{"formula": "VNb3B4O16", "sg": "P-4m2", "xc": "DD-RSH-CAM with spin-orbit coupling", "calculated bandgap [eV]": 3.12}
{"formula": "SiH2", "sg": "Pnma", "xc": "HSE06", "calculated bandgap [eV]": 3.95}
{"formula": "Mg2AsI", "sg": "P-3m1", "xc": "HSE06", "calculated bandgap [eV]": 2.74}
{"formula": "InSbTe3", "sg": "R3m", "xc": "HSE06", "calculated bandgap [eV]": 0.30}
{"formula": "tetragonal TlInTe2", "sg": "I4/mcm", "xc": "HSE06", "calculated bandgap [eV]": 0.96, "measured": "band gap 0.86 eV (indirect)"}
{"formula": "VAgK2O5", "sg": "P2_1/m", "xc": "HSE06", "calculated bandgap [eV]": 2.77}
{"formula": "full-Heusler TlNa2Sb", "xc": "HSE06", "calculated bandgap [eV]": 0.79}
{"formula": "LaLi2RbF6", "sg": "P4/mmm", "xc": "HSE06", "calculated bandgap [eV]": 7.94}
{"formula": "ordered GaPSe0.75S3.25", "sg": "P1", "xc": "DD-RSH-CAM with spin-orbit coupling", "calculated bandgap [eV]": 3.73}
{"formula": "Li2NaBr3", "sg": "Cmc2_1", "xc": "PBEsol", "calculated bandgap [eV]": 4.30}
{"formula": "KBO2", "sg": "R-3c", "xc": "HSE06", "calculated bandgap [eV]": 5.98}
{"formula": "CaPbTi2O6", "sg": "Pmc21", "xc": "G0W0 with spin-orbit coupling", "calculated bandgap [eV]": 3.70}
{"formula": "BeLiB4N5", "sg": "Cmcm", "xc": "HSE06", "calculated bandgap [eV]": 5.20}
{"formula": "tetragonal Rb2TeI6", "sg": "P4/mnc", "xc": "HSE06", "calculated bandgap [eV]": 1.97, "measured": "optical gap 1.46 eV (300 K, diffuse reflectance)"}
{"formula": "Zn2Be3Rh", "sg": "R-3m", "xc": "r²SCAN", "calculated bandgap [eV]": 0.00}
{"formula": "CrB-type ScSi", "xc": "r²SCAN", "calculated bandgap [eV]": 0.00, "measured": "band gap 0 eV (metallic, no gap)"}
{"formula": "InPbCl3", "sg": "R3c", "xc": "r²SCAN", "calculated bandgap [eV]": 3.20}
{"formula": "CuRbTe", "sg": "Pmma", "xc": "HSE06", "calculated bandgap [eV]": 1.99}
{"formula": "LiSb3O4I2", "sg": "P1", "xc": "G0W0 with spin-orbit coupling", "calculated bandgap [eV]": 3.15}
{"formula": "TiCs2OF4", "sg": "P4mm", "xc": "HSE06", "calculated bandgap [eV]": 6.07}
{"formula": "WOBr3", "sg": "Immm", "xc": "HSE06", "calculated bandgap [eV]": 1.21}
{"formula": "BiCa3H4", "sg": "P4/mmm", "xc": "r²SCAN", "calculated bandgap [eV]": 0.00}
{"formula": "Cr2SeSBr2", "sg": "Pmm2", "xc": "HSE06", "calculated bandgap [eV]": 1.36}
{"formula": "MoO3·H2O", "sg": "P2_1", "case": "without spin polarization", "xc": "r2SCAN+rVV10", "calculated bandgap [eV]": 2.90}
{"formula": "TcO3F", "sg": "P2_1/c", "xc": "HSE06", "calculated bandgap [eV]": 3.87}
{"formula": "perovskite-type NbRbO3", "sg": "Amm2", "xc": "HSE06", "calculated bandgap [eV]": 4.07}
{"formula": "Bi2YO4Cl", "sg": "P4/mmm", "xc": "HSE06", "calculated bandgap [eV]": 2.40, "measured": "band gap 2.5 eV (powder, diffuse reflectance)"}
{"formula": "tetradymite (Bi2Te2S)", "sg": "R-3m", "xc": "r2SCAN+D3", "calculated bandgap [eV]": 0.63, "measured": "band gap 0.22 eV (polycrystal, from the Seebeck coefficient against temperature)"}
{"formula": "HfSiTe4", "sg": "Cmc2_1", "xc": "G0W0 with spin-orbit coupling", "calculated bandgap [eV]": 0.85}
{"formula": "ordered Na1.75Li0.25O", "sg": "P-43m", "xc": "r²SCAN", "calculated bandgap [eV]": 2.84}
{"formula": "Nb2Hg3O2F8", "sg": "Cm", "xc": "HSE06", "calculated bandgap [eV]": 2.02}
{"formula": "Zn4Ge3Mo3O16", "sg": "Pmn2_1", "xc": "r2SCANh", "calculated bandgap [eV]": 2.86}